First-principles data

RbSb [P212121]
functional: revPBE
volume: 47.8 Å3/atom
measured: volume 42.17 Å³/atom (diffraction)

fluorite-type SrCl₂
functional: vdW-DF2
volume: 30.0 Å3/atom
measured: volume 28.23 Å³/atom (diffraction)

tugarinovite (MoO₂)
functional: HSE06
volume: 10.9 Å3/atom
measured: volume 10.83 Å³/atom (diffraction)

LaNi [Cmcm]
functional: RPBE
volume: 23.9 Å3/atom

C15 HfZn₂ [Fd3̄m]
functional: r2SCAN0
volume: 16.3 Å3/atom
measured: volume 16.34 Å³/atom (diffraction)

wurtzite CdS [P6₃mc]
functional: PBEsol
volume: 24.7 Å3/atom
measured: volume 25.12 Å³/atom (diffraction)

MgTe2O5 [Pbcn]
functional: HSEsol
volume: 14.1 Å3/atom
measured: volume 14.44 Å³/atom (295 K, diffraction)

Na₂CdGe₂Se₆ [Cc]
functional: r2SCAN+D4
volume: 27.5 Å3/atom
measured: volume 27.11 Å³/atom (296 K, diffraction)

B2 TiRu
functional: MS2
volume: 14.3 Å3/atom
measured: volume 14.47 Å³/atom (diffraction)

rutile-type NiF₂
functional: PET-OMATPES (a learned potential that was trained on r2SCAN), at its own relaxed structure and not DFT's
volume: 11.0 Å3/atom
measured: volume 11.12 Å³/atom (diffraction)

C15 HfV₂
functional: PBE
volume: 16.3 Å3/atom
measured: volume 16.97 Å³/atom (diffraction)

B2 YAu
functional: BEEF-vdW
volume: 23.9 Å3/atom
measured: volume 22.54 Å³/atom (diffraction)

HgSO4 [Pmn21]
functional: vdW-DF3-opt2
volume: 12.9 Å3/atom
measured: volume 12.59 Å³/atom (diffraction)

TaCl₅ [C2/m]
functional: r2SCANh
volume: 28.8 Å3/atom
measured: volume 26.38 Å³/atom (193 K, diffraction)

ferroelectric LiTaO₃ [R3c]
functional: r2SCAN+D4
volume: 10.4 Å3/atom
measured: volume 10.56 Å³/atom (diffraction)

TaPt₃ [P2₁/m]
functional: r2SCAN
volume: 15.6 Å3/atom
measured: volume 15.35 Å³/atom (diffraction)

Cs₃Bi₂I₆Cl₃ [P3̄m1]
functional: HSE06+D3
volume: 40.5 Å3/atom

CuAs2O4 [P42/mbc]
functional: LDA
volume: 14.0 Å3/atom
measured: volume 14.65 Å³/atom (diffraction)

YNiGe3 [Cmmm]
functional: RPBE
volume: 18.8 Å3/atom

CrSb₂ [Pnnm]
functional: r2SCANh
volume: 23.6 Å3/atom
measured: volume 22.59 Å³/atom (diffraction)

B1 HoN
functional: HSEsol
volume: 13.9 Å3/atom
measured: volume 14.47 Å³/atom (diffraction)

thiospinel CuV₂S₄
functional: SCAN
volume: 17.0 Å3/atom

β-BeI₂
functional: BLYP
remark: it relaxed far from the starting structure
volume: 44.8 Å3/atom
measured: volume 33.01 Å³/atom (diffraction)

hexagonal Na₃Sb
functional: HSE06+D3
volume: 26.6 Å3/atom
measured: volume 29.48 Å³/atom (diffraction)